indium phosphide, (110) surface, film 16.7 angstroms in thickness | LDA | E_vac − E_VBM 5.20 eV; vs observed: ionisation energy = 5.85 eV ((110) face, photoemission)
InAl₂P₃ (P3m1) | PBEsol+D3(BJ) | calculated band gap 1.21 eV
t-hafnium oxide, (100) surface, film 9.0 angstroms in thickness | r²SCAN (remark: doubtful: it includes the strain energy of another functional's geometry) | γ_surf 1.79 J/m2
rhombohedral LaFeO3 (R-3c) | r²SCAN | electronic DOS in a window of about ±0.4 eV centered on the Fermi energy 0.177 states/eV per atom | spin polarization ratio near the Fermi energy -14.48 % | largest local spin magnetic moment μ_spin 3.906 μ_B; vs observed: LaFeO3 (orthorhombic perovskite, Pnma): ordered moment = 4.6 μB (for Fe)
molybdenum dinitride (P6₃/mmc), substitutional vanadium on the Mo site, on 1 of 8 sublattice sites | MACE-MPA-0 (machine-learned potential) | substitution energy -0.87 eV
Ga₄TeSeS₂ (P3m1), Bi_Te, on 1 of 4 sublattice sites | PBE+rVV10L (remark: doubtful: it includes the strain energy of another functional's geometry) | substitution energy 0.96 eV
BST50 (P4mm) | SevenNet-0 (machine-learned potential) | volume per atom 12.9 A^3/atom
ordered CdSe₀.₅Te₀.₅ (P3m1), (11-20) surface, film 9.1 angstroms in thickness | HSE06@PBE | CBM depth below vacuum 3.96 eV
Sn₂Pb₂SSe₂Te (Pmmm) | PBEsol | average distance from Sn to its 6 nearest neighbors 3.034 Å
ordered SnS₀.₅Se₁.₅ (P2₁/m) | rev-vdW-DF2 | effective mass of electrons 0.29 mₑ
beta-silicon carbide, (110) surface, 15.5 Å film with H-terminated surfaces | PBEsol+D3 (remark: doubtful: it includes the strain energy of another functional's geometry) | excess energy per unit surface area vs. the bulk and free H₂ molecules 0.038 J/m2
Na₂PtC₂ (P-3m1), (11-20) surface, film 6.8 angstroms in thickness | SCAN | CBM depth below vacuum 3.70 eV
aluminum vanadate (I-4m2), (100) surface, film 7.4 angstroms in thickness | PBEsol | CBM depth below vacuum 6.24 eV
Cd₂Al₃GaS₈ (C2) | mBJ (remark: doubtful) | hole conductivity effective mass (directional harmonic mean) 2.437 mₑ
Ta₅NbN₃ (Cm), O_N (site 2 of 2), on 1 of 9 sublattice sites | r²SCAN | lattice parameter along the a axis 5.278 Å | lattice parameter b 9.175 Å | lattice constant c 4.956 Å | average nearest-neighbor distance at the 6-coordinate dopant site 2.169 Å | change in average atomic volume 0.179 %
Si₂CGe (R3m) | r²SCAN | electronic DOS in a window of about ±0.2 eV centered on the Fermi energy 0.186 states/eV per atom